{"formula": "tilasite (MgCaAsO4F)", "case": "pressure: 4 GPa", "xc": "PBEsol", "cell volume per atom [Å^3/atom]": 12, "observed": "MgCaAsO4F (C2/c) at ambient pressure: volume = 12.11 Å³/atom (diffraction)"}